Simulation summary

Compound; Symmetry; Case; Theory; Remark; Result; observed
CrN; I4/mmm, #139; under 10 GPa; r²SCAN; doubtful; density of states within about 0.4 eV of the Fermi level 0.152 states/eV per atom; -
Si2GeSn; Cm, #8; -2.4% axial strain in the [100] direction; LDA; -; "density of states within about 0.4 eV of the Fermi level 0.129 states/eV per atom; energy relative to the unstrained cell 5.150 meV/atom; uniaxial stress, positive in tension -2.898 GPa"; -
Ta3MoS5Se3; Cm, #8; -; r²SCAN; doubtful; density of states within about 0.4 eV of the Fermi level 0.516 states/eV per atom; -
Nb8CN7; C2/m, #12; +1% axial strain in the [100] direction; optB88-vdW; -; density of states within about 0.4 eV of the Fermi level 0.285 states/eV per atom; -
Hf2ZrTiS2Se6; Cm, #8; +0.75% biaxial strain parallel to (100); LDA; -; density of states within about 0.4 eV of the Fermi level 0.197 states/eV per atom; -
B6N5As; Amm2, #38; -; GFN1-xTB (tight binding); -; density of states within about 0.4 eV of the Fermi level 0.106 states/eV per atom; -
TiMn2 Laves phase; -; -; GGA-PBE; -; "density of states within about 0.4 eV of the Fermi level 1.255 states/eV per atom; spin polarisation near the Fermi level 11.59 %; largest spin moment on one atom 0.750 μB"; -
MnPtSe2; P-3m1, #164; -; SCAN; -; "density of states within about 0.4 eV of the Fermi level 0.599 states/eV per atom; largest spin moment on one atom 4.097 μB"; -
Co3NiSi8; C2/m, #12; +0.8% biaxial strain parallel to (100); GGA-PBE; -; "density of states within about 0.4 eV of the Fermi level 0.283 states/eV per atom; energy relative to the unstrained cell 1.719 meV/atom; mean in-plane stress, positive in tension 2.557 GPa"; -
CoNi3Si8; Pmmm, #47; -; LDA; doubtful; density of states within about 0.4 eV of the Fermi level 0.218 states/eV per atom; -
Al3B3N5As; P3m1; -; LDA; doubtful: the cells may differ in a second way, such as a distortion that only some of them made, so their differences needn't come from the stated change; density of states within about 0.4 eV of the Fermi level 0.096 states/eV per atom; -
Sr3Fe2O5Br2; I4/mmm, #139; +0.75% axial strain in the [001] direction; PBE+D3(BJ); -; "density of states within about 0.4 eV of the Fermi level 0.338 states/eV per atom; spin polarisation near the Fermi level -25.85 %; largest spin moment on one atom 3.269 μB; energy relative to the unstrained cell 0.022 meV/atom; uniaxial stress, positive in tension 0.254 GPa"; unstrained Sr3Fe2O5Br2 (I4/mmm): ordered moment = 4.07 μB (for Fe, 2 K, neutron powder diffraction)
Ti5W3C4; R3m, #160; +1% biaxial strain parallel to (0001); GGA-PBEsol; -; "density of states within about 0.4 eV of the Fermi level 0.673 states/eV per atom; energy relative to the unstrained cell 3.050 meV/atom; mean in-plane stress, positive in tension 3.854 GPa"; -
CaZrNi10; P6/mmm, #191; -; GGA-PBE; -; "density of states within about 0.4 eV of the Fermi level 1.143 states/eV per atom; spin polarisation near the Fermi level -29.81 %; largest spin moment on one atom 0.352 μB"; -
orthorhombic Mo2C; -; +2% biaxial strain parallel to (001); GGA-PBE; -; "density of states within about 0.4 eV of the Fermi level 0.606 states/eV per atom; energy relative to the unstrained cell 15.00 meV/atom; mean in-plane stress, positive in tension 9.610 GPa"; -
WHf2SiO8; Imm2, #44; -; GGA-PBEsol; -; density of states within about 0.4 eV of the Fermi level 0.351 states/eV per atom; -